Calculated properties

Calculations on Bi2Hg3S2Cl8 (C2/m) with HSE06@PBE yield a computed minimum direct band gap of 4.086 eV. Measurements on Bi2Hg3S2Cl8 (C2/m) find a band gap of 3.26 eV (optical measurement).
Calculations on Pd2Ge (P63/mmc) with DFT-r2SCAN yield a heat of formation of -0.38 eV atom⁻¹.
With LAK, we obtain for Na2H8AsPO10 (Pm) (at 3 GPa) (remark: doubtful: the cell isn't fully relaxed) a computed minimum direct band gap of 5.248 eV.
With optB88-vdW, we obtain for TiZrS4 (P-3m1) (remark: without LO-TO splitting) a highest-frequency Γ mode without LO–TO splitting of 359 cm⁻¹.
With DFT (LDA), we obtain for AuMnC2O6 (R-3) (at 10 GPa) a D(E) averaged from about 0.2 eV below to about 0.2 eV above EF of 0.389 states/eV per atom, a degree of spin polarisation around EF of 91.87 % and a maximum site-projected spin moment of 3.494 Bohr magnetons.
With MACE-MPA-0 (machine-learned potential), we obtain for Ba3LaPb2 (Immm) (remark: without LO-TO splitting) a highest-frequency Γ mode without LO–TO splitting of 81 cm⁻¹.
Calculations on L12 Pt3Ga (Pm-3m) with BLYP (remark: doubtful) yield a D(E) averaged from about 0.2 eV below to about 0.2 eV above EF of 0.793 states/eV per atom.
With HSE06@PBE, we obtain for Au2AsPO8 (C2) a computed bandgap energy of 3.51 eV.
Calculations on Pt3NbS6Se2 (P2/m) (-2% (100) biaxial strain) with optB88-vdW yield a V/N of 19.9 Å³/atom.
With SCAN, we obtain for GaNiAuCu (F-43m) a D(E) averaged from about 0.2 eV below to about 0.2 eV above EF of 0.446 states/eV per atom and an average Fermi velocity of 7.825 10⁵ m/s.
Calculations on monoclinic ZrO2 (P21/c) with DFT-r2SCAN (remark: doubtful: it includes the strain energy of another functional's geometry) yield a heat of formation of -3.80 eV atom⁻¹. In experiments on ZrO2 (P21/c), the formation enthalpy is -1080 kJ/mol (monoclinic, 298 K).
With DFT-r2SCAN, we obtain for a free-standing 2D crystal of LaLuTe6 (+1.5% in-plane biaxial strain) (remark: doubtful) a D(E) averaged from about 0.2 eV below to about 0.2 eV above EF of 0.244 states/eV per atom.
Calculations on B2 AlIr with BLYP yield an average Fermi velocity of 3.942 10⁵ m/s.
With DFT-PBEsol, we obtain for SnZnAg2Te4 (I-42m) (uniaxial strain ε = -4.5% along [001]) a total energy per atom referenced to zero strain of 5.126 meV atom⁻¹ and a σ (uniaxial, tension positive) of -1.062 GPa.
Calculations on NbW2GeSi5 (Cm) with MACE-MPA-0 (machine-learned potential) yield a lowest optical phonon frequency at Γ (imaginary shown as negative) of 114.4 cm⁻¹.
Calculations on Li4AsH (I41/a) with WC yield a direction-averaged hole mass mh (harmonic mean) of 0.878 m0, a shear modulus (VRH average) of 11.97 GPa, a VRH Young's modulus of 31.59 GPa, an elastic stiffness constant C11 of 40.72 GPa and an elastic stiffness constant C12 of 23.35 GPa.
Calculations on AlInTi6C2 (P4/mmm) (+2.25% shear, axes [001] and [100]) with PET-OMAD-S (machine-learned potential) yield a total energy per atom referenced to zero strain of 1.595 meV atom⁻¹ and a stress in shear of 1.598 GPa.
With PBE+D3(BJ), we obtain for GaAs a V/N of 23.2 Å³/atom. In experiments on GaAs (F-43m), the volume is 22.59 Å³/atom (diffraction).
Calculations on rock salt FeO (-0.5% (001) biaxial strain) with DFT-PBEsol yield a D(E) averaged from about 0.2 eV below to about 0.2 eV above EF of 0.656 states/eV per atom, an average Fermi velocity of 3.144 10⁵ m/s, a degree of spin polarisation around EF of -90.65 %, a maximum site-projected spin moment of 3.602 Bohr magnetons, a total energy per atom referenced to zero strain of 0.547 meV atom⁻¹ and an average in-plane stress (σxx + σyy)/2 (tensile > 0) of -1.617 GPa. Experimentally, FeO (Fm-3m) has an ordered moment of 4.03 μB (for Fe, for the composition Fe₀.₉₉O, at 8 K, by neutron diffraction, on a powder).
Calculations on Nb5As6 (P63/mcm) with DFT-PBEsol yield a heat of formation of -0.43 eV atom⁻¹.
With DFT (LDA), we obtain for KLiTa2O6 (R3) (+3% uniaxial strain along [0001]) (remark: doubtful) a direction-averaged hole mass mh (harmonic mean) of 1.777 m0.
Calculations on MoWO6 (P4/mmm) with DFT-PBEsol yield a V/N of 13.7 Å³/atom.
Calculations on WSnO5 (Pmn21) with DFT-PBE yield a V/N of 14.5 Å³/atom.
Calculations on TeMoS6 (P4/mmm) with DFT-PBE yield a D(E) averaged from about 0.2 eV below to about 0.2 eV above EF of 0.646 states/eV per atom.
Calculations on Hf2Ru2VN5 (I4/mmm) (on the lattice of Hf2Ti2VN5) with PW91 yield a computed bandgap energy of 0.00 eV.
With MACE-MPA-0 (machine-learned potential), we obtain for AlGaCO (P63mc) a heat of formation of -0.73 eV atom⁻¹.
With HSE06@PBE, we obtain for zinc blende CdSe (F-43m) a computed minimum direct band gap of 1.388 eV. In experiments on CdSe (F-43m), the band gap is 1.7 eV (zincblende, 300 K).
With MEAM (force field), we obtain for PdCo5 (Amm2) (+1.5% (001) biaxial strain) a V/N of 12.1 Å³/atom.
Calculations on 3R-WS2 (R3m) with PBE+D3(BJ) yield a computed bandgap energy of 0.92 eV. When it is measured, the optical gap is 2.07 eV (3R).
Calculations on NiPtFeMo (P4mm) with DFT-PBEsol (remark: doubtful: it includes the strain energy of another functional's geometry) yield a heat of formation of -0.10 eV atom⁻¹.
With PET-MAD-S 1.6 (machine-learned potential), we obtain for CsAlH4 (I-4m2) a V/N of 19.8 Å³/atom.
With DFT-r2SCAN, we obtain for HfSiO4 (F-43m) a computed bandgap energy of 5.37 eV. Measurements on HfSiO4 (amorphous) find a band gap of 6.0 eV.